Computed values

Q: What does DFT-PBEsol give for SnSi4O9 (C2) (at 6 GPa) (remark: doubtful)?
A: The electron effective mass m* is 1.49 m_e.

Q: What does hybrid DFT (HSE06) give for FeSi$_{2}$ (P6/mmm, no. 191)?
A: The magnetic moment per atom is 1.03 μB per atom.

Q: What does DFT-PBEsol give for Y4HfN5 (I4/m)?
A: The mean atomic volume is 13.5 Å³/atom.

Q: What does hybrid DFT (HSE06) give for BiAu$_{4}$In$_{2}$Sb (Amm2, no. 38) (ε_[010] = +1.6%, uniaxial)?
A: The density of states within about 0.4 eV of the Fermi energy is 0.327 states/eV per atom.

Task: estimate the rVV10 result for C$_{2}$H$_{6}$Cd (P2$_{1}$/c, no. 14).
Answer: mean atomic volume 10.3 Å³/atom
As measured, C2H6Cd (P21/c) has a volume of 11.16 Å³/atom (150 K, diffraction).

Task: estimate the SevenNet-0 (machine-learned potential) result for Hf4InGa (C2/m) (remark: doubtful: it relaxed to a cell whose proportions differ from the given one's by over 8%).
Answer: enthalpy of formation -0.27 eV per atom

Q: What does HSE03 give for Mn2GaAl (P4/mmm)?
A: The magnetic moment per atom is 1.69 μB per atom.

Task: estimate the hybrid DFT (HSE06) result for Ca3La3As2PS3 (Cm).
Answer: ρ$_{calc}$ 4.249 g/cm3, average nearest-neighbor distance ⟨d$_{NN}$⟩ 2.946 angstrom, lattice parameter a 7.350 angstrom, lattice constant b 12.73 angstrom, cell length c 7.228 angstrom and cell angle beta (conventional cell) 109.8 degrees

Task: estimate the DFT-PBEsol result for In$_{2}$AlMnEu (P4/mmm, no. 123).
Answer: elastic constant C$_{33}$ 175.8 GPa, elastic constant C$_{44}$ 13.91 GPa, maximum spin magnetic moment on a single atom 6.925 μ_B, Voigt-Reuss-Hill Poisson ratio ν$_{VRH}$ 0.323, aggregate compressional wave velocity V$_{P}$ 3.999 km/s and transverse sound velocity v$_{t}$ of the polycrystalline aggregate 2.046 km/s

Q: What does DFT-PBEsol give for CuAg$_{3}$S$_{2}$ (I4$_{1}$/a, no. 88) (+1.6% biaxial strain in (001), no Poisson relaxation) (remark: doubtful)?
A: The imaginary part of the refractive index at 589 nm is 1.278.

Task: estimate the WC result for CaZnGe2O6 (R-3).
Answer: mean atomic volume 12.6 Å³/atom
Experimentally, CaZnGe2O6 (C2/c) has a volume of 12.01 Å³/atom (298 K, diffraction).

Task: estimate the SevenNet-l3i5 (machine-learned potential) result for VAg$_{3}$NaTe$_{4}$ (P$\bar{4}$3m, no. 215) (remark: without LO-TO splitting).
Answer: highest optical phonon frequency at Γ 227 cm^-1